Simulation summary

Compound	Symmetry	Case	Functional	Remark	Result	expt.
TaSnSe<sub>4</sub>	P2/m	point defect Bi<sub>Sn</sub>, 1 in every 4 substituted	r2SCAN+rVV10	-	density of electronic states g(E) within roughly 0.4 eV on either side of the Fermi level 0.292 states/eV per atom	-
Ba<sub>2</sub>ZrMnO<sub>6</sub>	P4/mmm	-	r2SCAN meta-GGA	not the ground state	magnetization M 0.30 μB per atom	-
RbFeS<sub>2</sub> (001)	C2/c	7.2 Å thick film	DFT (PBEsol)	-	avg. NN distance r<sub>NN</sub> 2.404 Å; film thickness measured between the outermost atomic centers 6.747 Å; shortest interatomic distance 2.061 Å	-
HgZnSe2	P3m1	(11-20) surface, 8.3 Å film	DFT (PBEsol)	-	surface energy per unit area 0.19 J/m2	-
ordered Hf<sub>0.5</sub>Zr<sub>0.5</sub>O<sub>2</sub> (100)	Pmmn	5.4 Å thick film	HSE06@PBE	-	calculated minimum vertical band gap 4.344 eV	-
CoCu (100)	C2/m	12.1 Å thick film	DFT (PBEsol)	-	avg. NN distance r<sub>NN</sub> 2.397 Å; film thickness measured between the outermost atomic centers 10.24 Å; shortest interatomic distance 2.343 Å	-
VMoC	I-4m2	(100) surface, 6.2 Å film	r2SCAN meta-GGA	-	density of electronic states g(E) within roughly 0.2 eV on either side of the Fermi level 0.842 states/eV per atom	-
NbMoSe<sub>4</sub>	P-6m2	point defect In<sub>Mo</sub>, 1 in every 4 substituted	PET-OMat-S (machine-learned potential)	doubtful: it includes the strain energy of another functional's geometry	substitution energy 3.34 eV	-
TaV2Nb3N6	P-62m	-	PET-OMAD-S (machine-learned potential)	-	min. optical phonon freq. at Γ (imag. as negative) 189.7 cm-1	-
Cd4Se2STe	Pm	-	Stillinger-Weber (force field)	-	Voigt–Reuss–Hill shear modulus 29.17 GPa; Young's modulus E in the Hill approximation 73.67 GPa; maximum phonon frequency at Γ (simulation cell) 353.1 cm-1; energy relative to the composition-weighted average of Cd<sub>4</sub>Se<sub>3</sub>Te and Cd<sub>4</sub>S<sub>3</sub>Te in their Pmm2 forms 2.250 meV atom⁻¹; polycrystalline Poisson's ratio ν (Hill average) 0.263; aggregate compressional wave velocity V<sub>P</sub> 4.020 km s⁻¹	-
ordered Sn<sub>0.125</sub>Ge<sub>0.625</sub>Si<sub>0.25</sub>	P3m1	point defect Sb<sub>Sn</sub>, 1 in every 4 substituted	DFT (PBE)	-	cell length a 4.104 Å; c lattice constant 13.46 Å; doped-site bond distance d<sub>avg</sub>, averaged over the 4 nearest neighbours 2.642 Å; lattice volume change on a per-atom basis 0.457 %	-
EuGe2-type barium silicide (11-20)	-	12.2 Å thick film	r2SCAN meta-GGA	-	WF 2.96 eV	-
Ag<sub>3</sub>Cd (100)	Pnnm	10.0 Å thick film	DFT (PBEsol)	-	WF 4.48 eV	-
half-Heusler LiZnAs	F-43m	-	r2SCAN meta-GGA	-	V/N 17.2 A^3/atom	-
L12 Cu<sub>3</sub>Au	-	-	PET-OMAD-S (machine-learned potential)	-	heat of formation -0.05 eV per atom	formation enthalpy -29 kJ/mol (320 K)
Ru<sub>3</sub>Ni	P-6m2	+1% biaxial strain in the (0001) plane	DFT (PBE)	-	cell length a 2.724 Å; c lattice constant 8.334 Å	-